Simulation summary

compound, symmetry, system, observed, method, remark, result
Cu2GaAlO4, "P-3m1, no. 164", "Zn_Al, (0001)-oriented, in-plane biaxial strain of -1.2%, 1 of 4 sites doped", -, DFT (PBEsol), -, unit cell dimension a 2.877 Å; c-axis lattice parameter 11.44 Å; ⟨d⟩ from the doped site to its 6 NNs 2.026 Å; relative variation of the volume per atom 0.151 %
ZnAl6SiN8, "Pm, no. 6", -, -, DFT (PBE), -, unit cell dimension a 5.024 Å; cell length b 6.296 Å; c-axis lattice parameter 5.385 Å
CrB4, "Immm, no. 71", -, "a = 2.872, b = 4.748, c = 5.486 Å (293 K, diffraction, on the paper's own axes)", DFT (PBEsol), -, unit cell dimension a 2.829 Å; cell length b 4.709 Å; c-axis lattice parameter 5.464 Å
rutile-type NiF2, -, -, "a = 4.65, c = 3.083 Å (rutile)", DFT (PBEsol), not the ground state, unit cell dimension a 4.619 Å; c-axis lattice parameter 3.073 Å
GeSi3, "C2, no. 5", -, -, DFT (PBE), -, unit cell dimension a 9.535 Å; cell length b 6.756 Å; c-axis lattice parameter 6.751 Å; density 3.381 g/cm³; ⟨d_NN⟩ 2.374 Å; conventional-cell β 134.9 deg
HfZrBr8, P2, "S substituting for Br (site 2 of 4), 1 in 32", -, PBE+D3(BJ), -, unit cell dimension a 6.541 Å; cell length b 7.793 Å; c-axis lattice parameter 6.686 Å; avg. dopant–NN distance 2.368 Å; relative variation of the volume per atom -0.289 %
Hg2ZnTe3, "C2, no. 5", "In_Hg, 1 in every 8 substituted", -, r2SCAN meta-GGA, -, unit cell dimension a 7.397 Å; cell length b 4.787 Å; c-axis lattice parameter 10.44 Å; ⟨d⟩ from the doped site to its 2 NNs 2.892 Å; relative variation of the volume per atom -0.509 %
Na2PdC2, P-3m1, under -2% of biaxial strain in the (0001) plane (on the ordered crystal's own axes), unstrained Na2PdC2 (P-3m1): a = 4.464 Å (powder diffraction), DFT (PBEsol), -, unit cell dimension a 4.370 Å; c-axis lattice parameter 5.222 Å
Co3Cu2, "Immm, no. 71", -, -, DFT (PBE), -, unit cell dimension a 2.509 Å; cell length b 3.567 Å; c-axis lattice parameter 12.66 Å; density 8.911 g/cm³; ⟨d_NN⟩ 2.445 Å; shortest nearest-neighbor distance 2.364 Å
Ba-122 (BaFe2As2), -, -, "a = 3.962, c = 13.017 Å (tetragonal ThCr2Si2-type, powder, 297 K, X-ray diffraction)", DFT (PBE), doubtful, unit cell dimension a 3.968 Å; c-axis lattice parameter 12.64 Å
VFe2Al, "Immm, no. 71", at a (110) biaxial strain of +2%, -, DFT (PBE), -, unit cell dimension a 3.972 Å; cell length b 4.125 Å; c-axis lattice parameter 5.833 Å
TiTa2NbC4, "R3m, no. 160", -, -, DFT (PBE), -, unit cell dimension a 3.146 Å; c-axis lattice parameter 30.76 Å; density 10.41 g/cm³; ⟨d_NN⟩ 2.214 Å; shortest nearest-neighbor distance 2.192 Å